SCAN gives rhombohedral TiCoAl₂ in R3̄m a magnetization M of 0.50 μB per atom.

MACE-MPA-0 (machine-learned potential) gives tetragonal La₂CoAlO₆ in P4/mmm (-1% biaxial strain in the (100) plane) a volume of 11.2 Å^3/atom.

SevenNet-l3i5 (machine-learned potential) gives HfSiO4 in Cmmm a formation energy per atom of -2.92 eV atom⁻¹. In experiments on HfSiO4 (I41/amd), the formation enthalpy is -2050 kJ/mol (powder, 298 K, drop solution calorimetry).

MACE-MPA-0 (machine-learned potential) gives rhombohedral Zn₂Cd₂SeTe₃ in R3m (-3.6% biaxial strain in the (0001) plane, other dimensions held) an energy relative to the unstrained structure of 26.72 meV/atom and a mean in-plane stress (negative in compression) of -4.083 GPa.

LDA predicts that tetragonal BaPbZr₂O₆ in P4/mmm (remark: doubtful) has a hole eff. mass (directional harmonic avg.) of 1.488 m₀.

LDA gives monoclinic In₄PAs₂Sb in Pm (-3% uniaxial strain along [010], other dimensions held) a mean distance to the closest neighbouring atom of 2.576 Å, a shortest In nearest-neighbour distance of 2.530 Å and a largest In–ligand distance in the first coordination shell of 2.747 Å.

r²SCAN gives monoclinic Al₄SbPAs₂ in Pm (+1.5% uniaxial strain along [001]) a lowest optical phonon frequency at Γ (imaginary shown as negative) of 62.86 cm-1.

PBE+D3(BJ) predicts that gamma-GaSe has an a of 3.780 Å, a length of lattice vector c of 23.81 Å, a ρ of 5.029 g/cm3 and a mean distance to the closest neighbouring atom of 2.467 Å. Experimentally, it has a = 3.75, c = 23.91 Å (rhombohedral, 12 atoms per hexagonal cell, Se-rich, 52 to 53.5 at.% Se). Experimentally, GaSe (hexagonal) has a density of 5.03 g/cm³ (300 K).

PBE gives calcite-type MgCO₃ (+3% biaxial strain in the (11-20) plane) a volume of 10.1 Å^3/atom. Experiment gives unstrained MgCO3 (R-3c) a volume of 9.32 Å³/atom (diffraction).

rSCAN gives a 2D sheet of GeS (+3% biaxial strain in its plane) (remark: doubtful: it relaxed to a cell whose proportions differ from the given one's by over 8%) a lowest optical phonon frequency at Γ (imaginary shown as negative) of 97.26 cm-1.

SevenNet-0 (machine-learned potential) predicts that GaAlP2 in P-4m2 (+1.6% uniaxial strain along [100]) has a volume of 21.0 Å^3/atom.

PBE predicts that HfSnO4 in P21/m (remark: doubtful) has a hole eff. mass (directional harmonic avg.) of 1.678 m₀.

PBEsol gives rutile MgF2 in P42/mnm (-3.6% biaxial strain in the (001) plane) an ε⊥ (normal to the (001) plane) of 2.612 %.

PBEsol predicts that rhombohedral In₂GaAlO₆ in R3 has a volume of 10.6 Å^3/atom.

r²SCAN gives tetragonal MnFeNi₂ in P4/mmm a magnetization M of 2.02 μB per atom.

PBEsol predicts that hexagonal TiTa₈AlC₆ in P6̄m2 has an a of 3.103 Å, a length of lattice vector c of 24.51 Å, a ρ of 12.95 g/cm3 and a mean distance to the closest neighbouring atom of 2.274 Å.